Q: What does PBEsol give for Ta2O5 (tantala) [Pmmn] (+1.5% strain applied along the [010] axis)?
A: The hole mass (harmonic mean over directions) is 2.218 m_e, the energy relative to the unstrained cell is 2.380 meV/atom and the uniaxial stress, positive in tension is 3.884 GPa.

Q: What does WC give for BaMg2P2 [P-3m1] (+0.75% biaxial strain in the (0001) plane)?
A: The hole mass (harmonic mean over directions) is 0.323 m_e, the energy relative to the unstrained cell is 0.883 meV/atom and the mean in-plane stress, positive in tension is 0.843 GPa.

Q: What does PBEsol give for intermetallic Ta3Nb3Pb2 [R32]?
A: The density is 13.73 g/cm³, the mean distance to the nearest neighbour is 2.729 Å, the lattice constant a is 7.499 Å, the lattice constant c is 9.212 Å and the mean distance from the Pb site to its 12 nearest neighbours is 2.967 Å.

Q: What does PBEsol give for gallium aluminum arsenide (GaAlAs2) [P3m1]?
A: The bulk modulus is 71 GPa.

Task: estimate the PBEsol result for copper gallium nitride (Cu3GaN) [Pm-3m] (under an applied pressure of 5 GPa).
Answer: volume 11.7 Å³ per atom

Q: What does PBE+D3(BJ) give for tungsten molybdenum sulfide (W3MoS8) [P-6m2] (under an applied pressure of 1.5 GPa)?
A: The hole mass (harmonic mean over directions) is 0.620 m_e.

Q: What does PBE give for alpha-gallium(III) nitride ((10-10) plane strained biaxially by +2.4%)?
A: The calculated band gap is 1.31 eV.
Experimentally, unstrained GaN (wurtzite, P63mc) has a band gap of 3.4 eV (optical).

Q: What does PBE+D3(BJ) give for lithium silver chloride (LiAg3Cl4) [C2/m] ((001) plane strained biaxially by -1.5%) (remark: doubtful: the differences between the cells may be largely numerical noise or rounding)?
A: The hole mass (harmonic mean over directions) is 0.917 m_e.

Task: estimate the PBE result for barium aluminum titanium oxide (BaAl2TiO6) [R32] (remark: doubtful: it includes the strain energy of another functional's geometry).
Answer: formation energy -2.75 eV per atom

Task: estimate the PBEsol result for hafnium zirconium molybdenum nitride (HfZrMo2N4) [C2].
Answer: density of states within about 0.4 eV of the Fermi level 0.374 states/eV per atom and energy relative to the Pmm2 order with 46% unlike pairs -121.0 meV/atom

Task: estimate the PBE result for lithium cobalt indium carbide (Li2Co9In3C4) [P6/mmm].
Answer: lattice constant a 5.123 Å and lattice constant c 9.947 Å

Q: What does PET-OMat-S (machine-learned potential) give for titanium molybdenum nitride (TiMoN2) [P-6]?
A: The lowest optical phonon at the zone centre (negative if imaginary) is 203.8 cm⁻¹.

Q: What does PBEsol give for a free-standing 2D crystal of Bi2Te2Se (in-plane strain: -0.8%, biaxial)?
A: The energy relative to the unstrained cell is 1.029 meV/atom and the mean in-plane stress, positive in tension is -0.645 N/m.

Q: What does PBEsol0 give for wurtzite ZnTe [P63mc]?
A: The calculated smallest direct gap is 3.026 eV.
As measured, ZnTe (P63mc) has a band gap of 2.3 eV (nanostructure, micro-photoluminescence of single nanowires at room temperature).

Task: estimate the PBEsol result for Ta3W3C2N [P3].
Answer: volume 12.8 Å³ per atom

Q: What does HSE06 give for Sb2O5 (antimony(V) oxide) [P21/c] ((100) plane strained biaxially by +1.6%)?
A: The calculated smallest direct gap is 1.731 eV.